Ga2 Se1 Te1, nanosheet, two layers, parallel, Te over Ga; rev-vdW-DF2 (remark: doubtful); E_vac − E_VBM: 5.68 eV
antimony telluride (Sb₂Te₃), nanosheet; PBE+D3(BJ); lattice parameter a: 4.239 Å; mean NN distance: 3.024 Å; thickness excluding van der Waals radii: 7.406 Å
InAlN2 in I-42d; PBE0@PBE; calculated band gap: 2.98 eV; vs measured: Al0.5In0.5N (alloy, wurtzite, P63mc): optical gap 2.56 eV (film, sputtered on sapphire, degenerate n-type 10^20-10^21 cm-3, Burstein-Moss shifted)
HfSnGeSiO8 in Cmmm, 2 + 2 superlattice; GGA-PBEsol; directional harmonic mean hole mass ⟨1/mh*⟩⁻¹: 1.519 m₀
triclinic Mg1 S6 Si2 Zn1 in P1, triclinic, 2 + 2 superlattice; PET-OMAD-S+D3(BJ) (machine-learned potential); volume: 20.1 Å^3/atom
orthorhombic Hf1 O8 Ti1 W2 in Pmma, orthorhombic, 2 + 2 superlattice; GGA-PBE; formation energy: -2.42 eV atom⁻¹
titanium diselenide (TiSe₂), nanosheet, two layers, parallel, Se over a deeper Se; optB88-vdW; work function Φ: 5.60 eV
MoWGe2Si2 in P4mm, 1 + 1 superlattice; SevenNet-l3i5 (machine-learned potential); modulus of rigidity (Hill average): 92.39 GPa; Young's modulus (Voigt–Reuss–Hill average): 242.0 GPa
Hf1 Se1 Te1, nanosheet, two layers, parallel, Te over Se; optB88-vdW; work function Φ: 5.06 eV
monoclinic Ag1 Au1 Cs2 O2 in C2/m, monoclinic, 1 + 1 superlattice; GGA-PBEsol; volume: 29.6 Å^3/atom
tetragonal Fe3 Ni1 in P4/mmm, tetragonal; EAM (force field); volume: 11.7 Å^3/atom
MoO3 in Pm-3m; PET-OMAD-S (machine-learned potential); volume: 13.6 Å^3/atom; vs measured: MoO3 (Pnma): volume 12.69 Å³/atom (diffraction)
tetragonal tungsten disilicide; GGA-PBE; volume: 13.7 Å^3/atom; vs measured: volume 13.48 Å³/atom (diffraction)
HfTaNb2C4 in P-6m2, 1 + 1 superlattice; GGA-PBE; density of states N(E) averaged over approximately EF ± 0.4 eV: 0.321 states/eV per atom
trigonal Cd1 Se2 Zn1 in P3m1, trigonal; PBE+D3 (remark: doubtful: it includes the strain energy of another functional's geometry); formation energy: -0.63 eV atom⁻¹
hexagonal Mo1 S4 W1 in P-6m2, hexagonal; PBE+D3(BJ); average electron effective mass: 0.55 m₀
tetragonal yttrium niobate (YNbO₄) in I-4m2, tetragonal; GGA-PBE; calculated band gap: 1.85 eV; vs measured: YNbO4 (C2/c): optical gap 4.3 eV (luminescence excitation spectrum)
Mo1 S1 Te1, nanosheet; PBE+D3(BJ) (remark: doubtful); E_vac − E_VBM: 5.94 eV
BaSrZrSnO6 in Pmmm, 1 + 1 superlattice; GGA-PBE; average distance between Sn and its 6 nearest neighbours: 2.083 Å
orthorhombic Co1 Cu4 Ni1 Sn2 in Amm2, orthorhombic, 1 + 1 superlattice; SevenNet-0 (machine-learned potential); modulus of rigidity (Hill average): 29.77 GPa; Young's modulus (Voigt–Reuss–Hill average): 83.04 GPa; frequency of the highest optical mode at Γ in the computed cell: 224.3 cm^-1
orthorhombic Al1 Si1 Y1 in Cmcm, orthorhombic; PW91 (remark: doubtful: it includes the strain energy of another functional's geometry); formation energy: -0.64 eV atom⁻¹
tetragonal Ba1 O6 Sr1 Zr2 in P4/mmm, tetragonal; MACE-MPA-0+D3(BJ) (machine-learned potential); formation energy: -3.45 eV atom⁻¹
trigonal Ce1 Cu1 P2 Zn1 in P3m1, trigonal; LDA; largest on-site spin moment: 0.720 μB
trigonal Mo1 S2 Se2 W1 in P3m1, trigonal; GW (G0W0 from PBE); calculated band gap: 1.28 eV; vs measured: Mo1 S2 Se2 W1 (alloy, P63/mmc): optical gap 1.74 eV (nanostructure, UV-Vis absorbance)